{"compound": "Li2PbGeS4", "space_group": "I-42m", "method": "HSE06", "calculated smallest direct gap [eV]": 3.130}
{"compound": "N2O", "space_group": "Pnma", "method": "HSE06+D3(BJ)", "calculated smallest direct gap [eV]": 7.883}
{"compound": "Zn7S4Te3", "space_group": "R3m", "method": "HISS", "calculated smallest direct gap [eV]": 1.488}
{"compound": "Cd2Zn2Se3Te", "space_group": "Cm", "method": "HSE06", "calculated smallest direct gap [eV]": 1.698}
{"compound": "fergusonite lutetium orthoniobate", "system": "uniaxial [100] strain of +2.4%, laterally clamped", "method": "HSE06", "calculated smallest direct gap [eV]": 5.314}
{"compound": "mercury(II) sulfate", "space_group": "Pmn2_1", "method": "HSE06", "calculated smallest direct gap [eV]": 3.707}
{"compound": "InAl3Sb4", "space_group": "P3m1", "method": "HISS", "calculated smallest direct gap [eV]": 1.508}
{"compound": "Ga4P3As", "space_group": "P3m1", "method": "N12-SX", "calculated smallest direct gap [eV]": 1.951}
{"compound": "K2PdO2", "space_group": "Cmc21", "method": "HSE06", "calculated smallest direct gap [eV]": 3.422, "hole effective mass (harmonic mean over directions) [m₀]": 2.399}
{"compound": "GaAl2PSb2", "space_group": "P3m1", "system": "+3.6% (0001) biaxial strain", "method": "HSE06", "calculated smallest direct gap [eV]": 0.227}
{"compound": "CaMgPH", "space_group": "R-3m", "method": "HSE06", "calculated smallest direct gap [eV]": 3.148}
{"compound": "SrSnV2O8", "space_group": "P-3m1", "method": "rMGGAC", "calculated smallest direct gap [eV]": 4.073}
{"compound": "ScIn3Se6", "space_group": "R3", "system": "in the ScIn3S6 lattice", "method": "PBEsol", "calculated smallest direct gap [eV]": 1.063}
{"compound": "delafossite copper aluminum dioxide", "space_group": "R-3m", "system": "-3% (11-20) biaxial strain", "method": "HSE06", "calculated smallest direct gap [eV]": 3.906}
{"compound": "orthorhombic indium orthovanadate", "method": "AM05", "calculated smallest direct gap [eV]": 3.123}
{"compound": "MgZnO2", "space_group": "P4/mmm", "system": "[110] axis strained uniaxially by -1%", "method": "evGW0@r2SCAN", "calculated smallest direct gap [eV]": 5.330, "observed": "MgZnO2 (alloy, P63mc): band gap 4.5 eV (film)"}